DFT results

Experimentally, Li2GeO3 (Cmc21) has a = 9.634, b = 5.481, c = 4.843 Å (diffraction, on the paper's own axes) and a density of 3.5 g/cm³ (single crystal, 293 K, ultrasonic velocity). With DFT (PBEsol), we obtain for orthorhombic lithium metagermanate [Cmc21, no. 36] a cell length a of 9.616 Å, a cell parameter along the b axis of 5.464 Å, a cell length c of 4.852 Å, a calculated density of 3.505 g/cm^3 and a mean nearest-neighbour (NN) spacing of 1.809 Å. Measurements on Ge (Fd-3m) find a shear modulus of 53.82 GPa (298 K, quasi-isotropic), a Young's modulus of 131.6 GPa (isotropic aggregate from single-crystal data), a C11 of 129 GPa (cubic, single crystal, 298 K), a C12 of 48.26 GPa (diamond, single crystal, 298 K, adiabatic) and a C44 of 67 GPa (single crystal, 293 K, ultrasonic). With DFT (PBE), we obtain for germanium an electronic density of states near the Fermi level (within about 0.2 eV) of 0.027 states/eV per atom, a VRH shear modulus G of 41.46 GPa, an aggregate Young's modulus Y (VRH) of 98.93 GPa, a C11 of 94.84 GPa, a C12 of 33.17 GPa and a C44 of 50.55 GPa. Calculations on monoclinic sodium silver chromium fluoride NaAg2CrF6 [P21/c, no. 14] with PBE+U yield a formation energy of -2.35 eV per atom. Calculations on orthorhombic ordered ZnS0.2Se0.4Te0.4 [Imm2, no. 44] (uniaxially strained by -0.8% along [100]) with Stillinger-Weber (force field) yield an elastic strain energy of 0.518 meV atom⁻¹ and a σ (uniaxial, tension positive) of -0.847 GPa.